Calculated properties

B2 caesium bromide by revPBE (remark: of the electrons alone, at long wavelengths) → refractive index 1.65, refractive index anisotropy (Δn) 0.000; vs expt.: refractive index 1.67 (infrared optical material)
SmNbO4 in C2/c by r2SCAN+D3 (remark: of the electrons alone, at long wavelengths) → refractive index 2.12, refractive index anisotropy (Δn) 0.110
fluorite cadmium difluoride in Fm-3m by LDA (remark: of the electrons alone, at long wavelengths) → refractive index 1.71, refractive index anisotropy (Δn) 0.000; vs expt.: refractive index 1.56 (at 589 nm, 298 K)
NaCl-type strontium monoxide by HSEsol (remark: of the electrons alone, at long wavelengths) → refractive index 1.85, refractive index anisotropy (Δn) 0.000; vs expt.: refractive index 1.856 (rock-salt, at 656 nm)
cubic BaF2 in Fm-3m, on the r2SCAN structure by PBEsol (remark: on the structure from r²SCAN, of the electrons alone, at long wavelengths) → refractive index 1.55, refractive index anisotropy (Δn) 0.000; vs expt.: refractive index 1.47 (transparent region)
Na<sub>2</sub>W<sub>2</sub>O<sub>7</sub> (disodium ditungstate) in Cmce, using r2SCAN+D4 cell and atomic positions by r2SCAN (remark: of the electrons alone, at long wavelengths) → refractive index 1.77, refractive index anisotropy (Δn) 0.200
galena (PbS) in Fm-3m, on the r2SCAN+D4 structure by r2SCAN (remark: of the electrons alone, at long wavelengths) → refractive index 3.77, refractive index anisotropy (Δn) 0.000; vs expt.: refractive index 3.91 (average index)
B1 barium monosulfide, at the r2SCAN+rVV10 geometry by r2SCAN with spin-orbit coupling, by independent particles and with the shift to HSE06's gap, at 589 nm → refractive index 2.19, refractive index anisotropy (Δn) 0.000; vs expt.: refractive index 2.155 (at 589 nm)
monoclinic magnesium wolframate by r2SCAN0 (remark: of the electrons alone, at long wavelengths) → refractive index 1.94, refractive index anisotropy (Δn) 0.172; vs expt.: refractive index 2.0478 (at 633 nm, middle principal value, prism coupler)
ferroelectric lithium metaniobate, r2SCAN-optimized structure by r2SCAN with independent particles and r2SCAN's gap, at 589 nm → refractive index 2.38, refractive index anisotropy (Δn) 0.126; vs expt.: refractive index 2.31 (average), size of the birefringence 0.09 (single crystal, at 589 nm)
Ca<sub>4</sub>PrO(BO<sub>3</sub>)<sub>3</sub> (PrCOB) in Cm by revPBE+D3 (remark: of the electrons alone, at long wavelengths) → refractive index 1.79, refractive index anisotropy (Δn) 0.0404
scheelite strontium tungsten oxide, r2SCAN-optimized structure by r2SCAN with independent particles and HSE06's gap, at long wavelengths → refractive index 1.91, refractive index anisotropy (Δn) 0.0303; vs expt.: refractive index 1.8947 (scheelite, single crystal, at 589.3 nm, in the basal plane, minimum deviation prism)
ZnEr<sub>2</sub>BaO<sub>5</sub> in Pnma by r2SCAN+D3 (remark: of the electrons alone, at long wavelengths) → refractive index 2.05, refractive index anisotropy (Δn) 0.0188
rock salt barium monoselenide, at the r2SCAN+rVV10 geometry by r2SCAN+rVV10 with independent particles and G0W0's gap, at long wavelengths → refractive index 2.10, refractive index anisotropy (Δn) 0.000; vs expt.: refractive index 2.289 (at 560 nm)
inverse spinel CuFe2O4 in Imma by HSEsol (remark: of the electrons alone, at long wavelengths) → refractive index 2.37, refractive index anisotropy (Δn) 0.172
NaCl-type rubidium iodide, at the r2SCAN+rVV10 geometry by HSE06 (remark: on the structure from r²SCAN+rVV10, of the electrons alone, at long wavelengths) → refractive index 1.64, refractive index anisotropy (Δn) 0.000; vs expt.: refractive index 1.6474 (cubic, at 589 nm, 298 K)